Simulation summary

r2SCAN+D3(BJ) run on As₂Cu₂O₂SSe [P4mm, tetragonal] finished: calculated Eg = 0.00 eV
HSE06 run on BaSrLaTaO6 [Cm], +3% uniaxial strain along [001] finished: electron band mass = 0.79 m₀
GGA-PBEsol run on MnO₆SrTe [P312, trigonal] (remark: without LO-TO splitting) finished: highest-frequency Γ mode without LO–TO splitting = 672 cm-1
MACE-MPA-0 (machine-learned potential) run on orthorhombic lanthanum tantalate finished: volume per atom = 14.1 Å³ per atom [measured: volume = 13.61 Å³/atom (diffraction)]